We ran PBE on Zr₂Sn₃O₁₀ (Cmmm, #65) and found that its calculated electronic band gap is 2.2 eV.
As measured, unstrained SnS2 (P-3m1) has a highest zone-centre phonon of 339 cm⁻¹ (single crystal, room-temperature far-infrared reflectivity). We ran PBE+D3(BJ) on 2H-SnS2 (P-3m1) (+1% uniaxial strain along [1-100], other dimensions held) (remark: without LO-TO splitting) and found that its highest Γ-point phonon frequency is 331 cm^-1.
When TiSiO₄ (titanium orthosilicate) (Cmmm, #65) (-1% uniaxial strain along [001]) is calculated with LDA, the mean atomic volume is 9 Å³/atom.
We ran PET-OMat-S (machine-learned potential) on ordered Hf₀.₄Zr₀.₆N (I4/mmm, #139) and found that its VRH shear modulus G is 130.9 GPa, its E_Hill is 333.0 GPa, its single-crystal elastic constant C11 is 408.7 GPa, its single-crystal elastic constant C12 is 204.4 GPa, its single-crystal elastic constant C13 is 116.0 GPa and its single-crystal elastic constant C33 is 501.3 GPa.